Calculations on Co2 Rh1 Ru1 (Cmmm) (-0.8% biaxial strain parallel to (001)) with PBE yield a density of states within about 0.2 eV of the Fermi level of 1.324 states/eV per atom, a mean Fermi velocity of 3.632 10⁵ m/s, a spin polarisation near the Fermi level of -0.95 % and a largest spin moment on one atom of 0.897 μB.
Calculations on C1 Hf1 N3 Ti3 (Amm2) with PET-OMat-S (machine-learned potential) yield a formation energy of -1.57 eV/atom.
With rev-vdW-DF2, we obtain for In4 S1 Se3 (P3m1) (shear strain of +2.25% between the [11-20] and [0001] directions) an energy relative to the unstrained cell of 0.357 meV/atom and a shear stress of 0.171 GPa.
With PBE, we obtain for Al8 Ba1 Sr1 (Cmmm) (+0.8% uniaxial strain parallel to [100]) a longest distance from Sr to its first shell of neighbours of 3.614 Å and a mean transverse strain of -0.153 %.
Calculations on cubic perovskite SrCrO₃ with WC yield a largest spin moment on one atom of 1.528 μB. When SrCrO3 (tetragonal perovskite, P4/mmm) is measured, the ordered moment is 0.8 μB (for Cr, minority tetragonal phase).
Calculations on Mo1 Nb1 P4 Ta2 (P3m1) ((0001)-plane biaxial strain: +4.5%, cell clamped out of plane) with LDA (VWN) yield a density of states within about 0.2 eV of the Fermi level of 0.327 states/eV per atom.
Calculations on Bi2 Ge1 Sb2 Te7 (P-3m1) (+1% biaxial strain parallel to (0001)) with rev-vdW-DF2 yield a theoretical band gap of 0.24 eV.
With WC, we obtain for Co1 Cu1 Ru1 Ta1 (Pmmm) (at 7.5 GPa) a theoretical band gap of 0.00 eV.
Calculations on Cd1 Hf1 O7 Si2 (C2) (-0.8% biaxial strain parallel to (100)) with PBEsol yield an electron effective mass of 0.47 m_e.
Calculations on Mn3Ge (Pm-3m) (on the lattice of Ni3Ge) with PBEsol yield a density of states within about 0.2 eV of the Fermi level of 1.016 states/eV per atom, a spin polarisation near the Fermi level of 66.88 % and a largest spin moment on one atom of 1.597 μB. When Mn3Ge (P63/mmc) is measured, the ordered moment is 2.5 μB (for Mn, roughly, at 100 K, by neutron diffraction, on a powder).
Calculations on Si2GeSn (P3m1) (+2% biaxial strain in the (0001) plane) with GFN1-xTB (tight binding) yield an energy relative to the unstrained cell of 7.698 meV/atom and a mean in-plane stress, positive in tension of 2.383 GPa.
With PBE+D3(BJ), we obtain for InSe (R3m) (remark: without LO-TO splitting) a highest zone-center phonon of 224 cm-1. In experiments on it, the highest zone-centre phonon is 225 cm⁻¹ (γ (3R), single crystal, A1 nonpolar mode, Raman scattering).
With PBEsol, we obtain for La1 Lu1 O3 (P3m1) a theoretical smallest direct gap of 4.258 eV. When La1 Lu1 O3 (perovskite, Pnma) is measured, the optical gap is 5.6 eV.
With HSE06@PBE, we obtain for Ge2 O8 Pb1 Si1 (P2) (constrained to the SnGe₂SiO₈ lattice) a theoretical band gap of 2.91 eV.
With r2SCAN+rVV10, we obtain for Na3V6N11 (P4bm) (at 2.5 GPa) an electron effective mass of 1.63 m_e.
Calculations on Ni1 Si4 W1 (C2/m) with PBE yield a mean distance from the W site to its 8 nearest neighbours of 2.580 Å.